Within r²SCAN, MoNb2O6 (space group P-31m) is found to have a cell length a of 5.105 Å, a c lattice constant of 4.504 Å, a density of 6.171 g/cm³ and a mean nearest-neighbour distance of 2.017 Å.
Within r2SCAN+D3(BJ), Ti3S3Se2Te (space group P3m1) (on the lattice of Hf3S3Se2Te) is found to have a mean nearest-neighbour distance of 2.550 Å and an avg. 1NN shell distance (Ti site) of 2.522 Å.
NaAg3HfS4 (space group P-43m) was studied in r²SCAN, where its elastic stiffness c44 equals 8.99 GPa, its polycrystalline Poisson's ratio ν (Hill average) equals 0.337, its polycrystalline longitudinal sound velocity equals 3.287 km s⁻¹, its polycrystalline transverse sound velocity equals 1.628 km s⁻¹ and its Debye characteristic temperature from elastic data equals 185.2 K.
Within r2SCAN+D3(BJ), PdNS2F6 (space group Cmmm) is found to have a cell volume per atom of 14.3 Å³/atom.
Within r²SCAN, BiIn (space group P42/mnm) is found to have a cell volume per atom of 40.7 Å³/atom. Measurements on BiIn (P4/nmm) find a volume of 29.88 Å³/atom (diffraction).
Within SOGGA, PdAgSn (space group P4/nmm) is found to have a calculated band gap of 0.00 eV.
Within r²SCAN, Ni2Cu2LiLa (space group P-3m1) is found to have a calculated band gap of 0.00 eV.
GePtO4 (space group I41md) was studied in GGA-PBEsol, where its E_f equals -1.19 eV atom⁻¹.
BaCd2Pd (space group Cmcm) (on the lattice of BaMg2Pd) was studied in GAM (remark: doubtful: the k-mesh, or the interpolation on it, may be too coarse), where its near-Fermi-level density of states (DOS, window half-width ≈ 0.2 eV) equals 0.526 states/eV per atom.
Within HSE06+D3, C10H7F2N3O (space group P-1) is found to have a calculated band gap of 4.40 eV.
Within MACE-MPA-0 (machine-learned potential), La2Au6Al (space group P-3m1) (+1.6% uniaxial strain along [0001]) is found to have an energy difference ΔE with respect to the unstrained lattice of 0.717 meV/atom and a uniaxial stress (+ tensile, − compressive) of 0.631 GPa.
Within SG4, θ-TaN (space group P-6m2) (+2.25% shear strain between [1-100] and [11-20]) is found to have a near-Fermi-level density of states (DOS, window half-width ≈ 0.2 eV) of 0.029 states/eV per atom, an energy difference ΔE with respect to the unstrained lattice of 3.879 meV/atom and a stress in shear of 5.265 GPa.
Within HSE, VSe (space group P63/mmc) ((0001) biaxial strain, ε∥ = +2%, ε⊥ = 0) (remark: not the ground state) is found to have a maximum local spin moment of 2.760 Bohr magnetons, an energy difference ΔE with respect to the unstrained lattice of 8.811 meV/atom and an average in-plane stress (σxx + σyy)/2 (tensile > 0) of 3.488 GPa.
Al4BAs5 (space group I-4m2) was studied in GGA-PBEsol, where its E_f equals -0.23 eV atom⁻¹.
Within GGA-PBEsol, Ga2Mn2Y (space group I4/mmm) (remark: not the ground state) is found to have a near-Fermi-level density of states (DOS, window half-width ≈ 0.2 eV) of 0.848 states/eV per atom, a spin polarization near EF of -30.51 %, a maximum local spin moment of 2.477 Bohr magnetons, an E_MAE (easy axis > 0) of 0.170 meV/atom, a magneto-crystalline anisotropy energy (MAE) per volume (positive values favour an easy axis) of 1.641 MJ/m³ and an orbital magnetic moment of the most magnetic element of 0.015 Bohr magnetons.
Within PET-OMAD-S (machine-learned potential), Pb3BeTe3S (space group R3m) is found to have a bulk modulus B0 of 31 GPa.